First-principles data

At the r²SCAN level, Al4ZrC4 (P-3m1) (+2% uniaxial strain along [1-100]) shows a mean atomic volume of 11.9 Å³/atom.
According to GGA-PBE, TaVN2 (Imm2) (-3% uniaxial strain along [010]) has a mean atomic volume of 9.7 Å³/atom.
At the PET-OMAD-S (machine-learned potential) level, TaSiC2 (P6_3mc) (50% unlike-species pairs, P3m1 ordering) shows a mean atomic volume of 12.2 Å³/atom.
As measured, SiC (R3m) has a volume of 10.33 Å³/atom (diffraction). According to revPBE, SiC (P63/mmc) has a mean atomic volume of 8.6 Å³/atom.
At the MACE-MPA-0 (machine-learned potential) level, La2FeAlO6 (C2/m) shows a mean atomic volume of 11.9 Å³/atom.
At the PET-OMAD-S (machine-learned potential) level, Nb2InC MAX phase (P6_3/mmc) shows a mean atomic volume of 15.5 Å³/atom.
According to GGA-PBEsol, RuNiGe4 (R-3m) ((11-20) in-plane biaxial strain of +2%) has a mean atomic volume of 16.1 Å³/atom.
According to MACE-MPA-0 (machine-learned potential), La3TiAl2O9 (Cmmm) has a mean atomic volume of 11.5 Å³/atom.
At the r²SCAN level, ilmenite CdSnO3 shows a mean atomic volume of 13.1 Å³/atom.
At the PBE+D3(BJ) level, WMoS2Se2 (Pm) ((001) in-plane biaxial strain of +3%) shows a mean atomic volume of 19.4 Å³/atom.
According to PET-MAD-S 1.6 (machine-learned potential), Ni4N (P-43m) has a mean atomic volume of 10.5 Å³/atom.
Experiment gives unstrained SrZn2Sb2 (P-3m1) a volume of 27.06 Å³/atom (diffraction). According to r²SCAN, SrZn2Sb2 (P-3m1) (-3% uniaxial strain parallel to [11-20]) has a mean atomic volume of 26.8 Å³/atom.